Calculated properties

Q: What does DFT-PBEsol give for MgScZnNi (F-43m)?
A: The resistivity ρ at 300 K is 14.9 micro-ohm cm.

Q: What does DFT (r2SCAN) give for YMgAl (Imma, no. 74)?
A: The resistivity ρ at 300 K is 25.2 micro-ohm cm.

Task: estimate the DFT (r2SCAN) result for CaNiGeH (P4/nmm, no. 129).
Answer: resistivity ρ at 300 K 26.2 micro-ohm cm

Q: What does DFT (r2SCAN) give for SrAlPd2Ga (I-4m2, no. 119) (lattice fixed to that of SrMgPd2Ga)?
A: The resistivity ρ at 300 K is 13.5 micro-ohm cm.

Q: What does DFT-PBEsol give for hexagonal MgB2 (remark: doubtful)?
A: The resistivity ρ at 300 K is 5.8 micro-ohm cm.
As measured, it has a resistivity of 9.6 μΩ cm (polycrystal, 300 K).

Task: estimate the DFT (r2SCAN) result for TiMo3CN (Imm2, no. 44).
Answer: resistivity ρ at 300 K 36.7 micro-ohm cm

Q: What does DFT-PBEsol give for Hf4AuC2P (P-6m2, no. 187)?
A: The resistivity ρ at 300 K is 33.3 micro-ohm cm.

Q: What does DFT (r2SCAN) give for TaPdIn (Cmcm, no. 63)?
A: The resistivity ρ at 300 K is 30.1 micro-ohm cm.

Q: What does DFT-PBEsol give for Ti3Sn (I4/mmm)?
A: The resistivity ρ at 300 K is 55.6 micro-ohm cm.

Task: estimate the DFT-PBEsol result for VWP2 (Imm2, no. 44).
Answer: resistivity ρ at 300 K 20.4 micro-ohm cm

Task: estimate the DFT-PBEsol result for Ru4CuAl5 (P4/mmm, no. 123).
Answer: resistivity ρ at 300 K 11.9 micro-ohm cm

Q: What does DFT-PBEsol give for hcp Al (P6_3/mmc, no. 194)?
A: The resistivity ρ at 300 K is 2.7 micro-ohm cm.
Experiment gives Al (Fm-3m) a resistivity of 2.65 μΩ cm (bulk metal).

Task: estimate the DFT (r2SCAN) result for YNiCuZn (R3m, no. 160).
Answer: resistivity ρ at 300 K 14.6 micro-ohm cm

Task: estimate the DFT-PBEsol result for MoIr7 (Fm-3m, no. 225).
Answer: resistivity ρ at 300 K 7.2 micro-ohm cm

Task: estimate the DFT (r2SCAN) result for PtNiB2 (Pmn2_1, no. 31).
Answer: resistivity ρ at 300 K 36.0 micro-ohm cm

Task: estimate the DFT-PBEsol result for TaTi3C2N2 (I4/mmm).
Answer: resistivity ρ at 300 K 17.5 micro-ohm cm

Task: estimate the DFT (r2SCAN) result for CaRuPtSi2 (I-4m2, no. 119).
Answer: resistivity ρ at 300 K 12.2 micro-ohm cm

Task: estimate the DFT (r2SCAN) result for NbNiCuAl (P63mc).
Answer: resistivity ρ at 300 K 75.5 micro-ohm cm

Q: What does DFT (r2SCAN) give for Ta2GaB (P6_3/mmc, no. 194)?
A: The resistivity ρ at 300 K is 14.8 micro-ohm cm.

Task: estimate the DFT (r2SCAN) result for Ta2WSi2 (P4/mbm).
Answer: resistivity ρ at 300 K 40.3 micro-ohm cm

Task: estimate the DFT (r2SCAN) result for CaZrPt2 (P4/mmm, no. 123).
Answer: resistivity ρ at 300 K 18.6 micro-ohm cm

Task: estimate the DFT (r2SCAN) result for YPd5Te (P4/mmm).
Answer: resistivity ρ at 300 K 35.8 micro-ohm cm

Q: What does DFT-PBEsol give for beta-Sn ((100) in-plane biaxial strain of -1.2%)?
A: The resistivity ρ at 300 K is 9.1 micro-ohm cm.
When unstrained Sn (β (white tin), tetragonal, I41/amd) is measured, the resistivity is 11.5 μΩ cm (293 K).

Task: estimate the DFT-PBEsol result for Ca2YZn3 (P4/mmm).
Answer: resistivity ρ at 300 K 29.4 micro-ohm cm